According to r2SCAN, vacancy-ordered double perovskite cesium tin(IV) chloride has a volume per atom of 32.0 Å3/atom. In the lab, it shows a volume of 30.97 Å³/atom (diffraction).

According to PBEsol, FeMnNi9Pt [Amm2, orthorhombic] (+1.5% uniaxial strain parallel to [100]) has a volume per atom of 11.1 Å3/atom.

At the PBEsol level, Ge2Ni2Th [I4/mmm, tetragonal] shows a volume per atom of 16.4 Å3/atom.

According to PBE, CoCuSn [P6_3/mmc, hexagonal] has a volume per atom of 14.5 Å3/atom.

According to PBEsol, CdRbSb [P4/nmm, tetragonal] (biaxially strained by +1.2% in the (001) plane) has a volume per atom of 33.4 Å3/atom.

According to PBE, HfTiSi2O8 [I-4m2] has a volume per atom of 10.5 Å3/atom.

According to Stillinger-Weber (force field), ordered Cd0.75Zn0.25Se [P-43m, cubic] has a volume per atom of 26.4 Å3/atom.

According to SevenNet-0 (machine-learned potential), In2PTe [P4mm, tetragonal] (external pressure of 1 GPa) (remark: doubtful: it relaxed to a cell whose proportions differ from the given one's by over 8%) has a volume per atom of 27.5 Å3/atom.

According to MACE-MPA-0+D3(BJ) (machine-learned potential), Ga3Mg2O8Sc [Cm, monoclinic] (biaxially strained by -1.5% in the (001) plane) has a volume per atom of 10.9 Å3/atom.

According to PBEsol, NiPtSn2Zr2 [R3m, rhombohedral] has a volume per atom of 20.0 Å3/atom.

At the PBEsol level, MnO6Sr2Ti [P4/mmm, tetragonal] (external pressure of 12 GPa) (remark: not the ground state) shows a volume per atom of 10.7 Å3/atom.

According to PBEsol, Ag2BrF [Amm2, orthorhombic] (external pressure of 12 GPa) has a volume per atom of 15.8 Å3/atom.

According to PBE, BaCaTi2O6 [P4mm] (-3% biaxial strain in the (001) plane) has a volume per atom of 13.5 Å3/atom.

At the optB88-vdW level, CuLiO [C2/c, monoclinic] (external pressure of 2.5 GPa) shows a volume per atom of 11.2 Å3/atom. As measured, CuLiO (I4/mmm) at ambient pressure has a volume of 11.50 Å³/atom (diffraction).

At the LDA level, InTe [R3m] shows a volume per atom of 33.7 Å3/atom. Experimentally, InTe (Fm-3m) has a volume of 29.22 Å³/atom (diffraction).

According to PET-OMat-S (machine-learned potential), cubic cesium lead tribromide [Pm-3m, cubic] (biaxially strained by +1% in the (111) plane) has a volume per atom of 43.6 Å3/atom. As measured, unstrained CsPbBr3 (Pm-3m) has a volume of 40.45 Å³/atom (diffraction).

At the PBEsol level, AlCu2InSe4 [I-4, tetragonal] shows a volume per atom of 22.7 Å3/atom.

According to PET-OMat-S (machine-learned potential), AgCl2Cs [P-3m1, trigonal] has a volume per atom of 30.8 Å3/atom. Experiment gives AgCl2Cs (Cmcm) a volume of 29.84 Å³/atom (diffraction).

According to PBE, barium carbonate [R3m, rhombohedral] has a volume per atom of 16.2 Å3/atom. When BaCO3 (Pnma) is measured, the volume is 15.19 Å³/atom (diffraction).

At the PBEsol level, K3TaBi2O9 [P4/mmm] shows a volume per atom of 14.1 Å3/atom.

According to MACE-MPA-0 (machine-learned potential), InGaAl2O6 [Cm] has a volume per atom of 11.6 Å3/atom.

At the PET-OMAD-S+D3(BJ) (machine-learned potential) level, Cr2MoSi6 [C222, orthorhombic] (biaxially strained by -1.6% in the (001) plane) shows a volume per atom of 11.5 Å3/atom.

According to PET-MAD-S 1.6+D3(BJ) (machine-learned potential), alpha-cristobalite GeO2 [P41212] has a volume per atom of 14.2 Å3/atom. Experimentally, GeO2 (P42/mnm) has a volume of 9.26 Å³/atom (diffraction).

According to PBE, AlGaLa2O6 [R-3, rhombohedral] (external pressure of 10 GPa) has a volume per atom of 11.1 Å3/atom.

According to PBEsol, vanadium monocarbide [P-6m2, hexagonal] (biaxially strained by +1% in the (0001) plane) has a volume per atom of 9.2 Å3/atom. Experiment gives unstrained VC (Fm-3m) a volume of 9.14 Å³/atom (diffraction).

At the LDA level, Al [Fm-3m] shows a volume per atom of 15.7 Å3/atom. In experiments on Al (Fm-3m), the volume is 16.41 Å³/atom (diffraction).

According to LDA, WMoS2Te2 [P-6m2] (+0.8% biaxial strain in the (10-10) plane) has a volume per atom of 20.3 Å3/atom.

According to PET-OMat-S (machine-learned potential), BrClLiNa [R3m, rhombohedral] (biaxially strained by -1.5% in the (0001) plane) has a volume per atom of 21.6 Å3/atom.

According to MACE-MPA-0+D3(BJ) (machine-learned potential), Cd2MgO4Sn [Amm2, orthorhombic] (-2% uniaxial strain parallel to [010]) (remark: doubtful: it relaxed to a cell whose proportions differ from the given one's by over 8%) has a volume per atom of 14.5 Å3/atom.

At the PBEsol level, GeSiW [I4mm, tetragonal] shows a volume per atom of 14.2 Å3/atom.

At the PBEsol level, HfNiSi4Ti2 [Pm, monoclinic] (external pressure of 10 GPa) shows a volume per atom of 13.7 Å3/atom.

At the r2SCAN level, beta-strontium bromide [Fm-3m, cubic] shows a volume per atom of 33.9 Å3/atom. As measured, SrBr2 (P4/n) has a volume of 32.08 Å³/atom (diffraction).